Computed values

crystal	space group	functional	formation energy [eV per atom]	lab value
AlTa2C MAX phase	-	BEEF-vdW	-0.52	-
SrHI3O9	No. 14	LAK	-0.98	-
yttrium iron garnet (Fe5Y3O12)	-	r²SCAN+rVV10	-2.59	formation enthalpy -4980 kJ/mol, or -2.58 eV/atom (cubic garnet, powder, 298 K, oxide melt drop solution calorimetry)
LiGaSe2	Pna21	RPBE	-0.89	-
rock-salt BaS	No. 225	BLYP	-2.25	formation enthalpy -460 kJ/mol, or -2.384 eV/atom (298 K)
In2Zn2S5	No. 160	HSE06+D3	-0.75	-
In2Te3	Imm2	vdW-DF-cx	-0.23	In2Te3 (F-43m): formation enthalpy -47 kcal/mol (298 K)
BaLiB9O15	No. 167	revPBE	-2.42	-
InCsCl3	No. 87	r²SCAN+rVV10	-1.79	-
VPbO3Cl	No. 62	rVV10	-2.08	-
PtGd	No. 62	BEEF-vdW, with its ensemble's spread	-1.22	formation enthalpy -218.6 kJ/mol, or -1.133 eV/atom (powder, direct synthesis calorimetry)
spinel V2FeO4	-	BLYP	-2.07	-